The (0 1 0) face of Ni5Ge (Cmmm) (d_slab = 10.4 Å) was studied in r2SCAN meta-GGA, where its net spin moment equals 0.31 Bohr magnetons per atom.
Cu_Pd⁰ (site 3 of 5) in CuPd14Ta (P4/mmm) (32-site supercell, all Δμ = 0 relative to the elemental phases) was studied in r2SCAN+SOC (remark: doubtful: it includes the strain energy of another functional's geometry), where its E_f equals 0.03 eV.
Within DFT (PBEsol), Ni2Co5Mn3 (P4/mmm) (remark: not the ground state) is found to have a density of states within about 0.2 eV of the Fermi energy of 1.375 states/eV per atom, a spin polarisation in the vicinity of the Fermi level of -5.15 % and a maximum local spin moment of 1.647 Bohr magnetons.
Within DFT (PBEsol), Bi_Hf in HfBaS3 (Cmmm) (substituted fraction x = 1/6) is found to have an energy of substitution of 5.10 eV.
A sheet of ReOF2 (C2/m) (2 layers) was studied in r2SCAN+rVV10, where its average nearest-neighbor distance equals 1.879 Å, its thickness excluding van der Waals radii equals 9.965 Å and its mean interlayer d-spacing equals 5.408 Å.
Pd2ErSi2 (I4/mmm) was studied in DFT (PBEsol), where its a-axis length equals 4.097 Å and its lattice constant c equals 9.910 Å. Experimentally, it has a = 4.072, c = 9.855 Å (diffraction).
Within DFT-LDA, Al3Au2PtZr2Hf (Amm2) (remark: doubtful: it includes the strain energy of another functional's geometry) is found to have a formation energy from the elements of -0.84 eV per atom.
V_Sb⁰ in Zn2Ni9Sb (P4/mmm) (48-site supercell, all Δμ = 0 relative to the elemental phases) was studied in SOGGA (remark: doubtful: it includes the strain energy of another functional's geometry), where its E_f equals 3.62 eV.
A neutral vanadium-on-Al antisite (site 2 of 2) in Al3V12Ge (Pmmm) (32-site supercell, all Δμ = 0 relative to the elemental phases) was studied in r2SCAN meta-GGA, where its E_f equals 0.37 eV.
Within PET-OMat-S (machine-learned potential), Si substituting for As (4-fold site) in Ca2AgCu4As3 (C222) (1 in 9) is found to have an energy of substitution of 0.39 eV.
CdNaCsO2 (C2/c) was studied in DFT (PBEsol), where its incompressibility equals 50 GPa.
Nb8Zn2C4AsP (Imm2) was studied in MACE-MPA-0 (machine-learned potential), where its formation energy from the elements equals -0.54 eV per atom.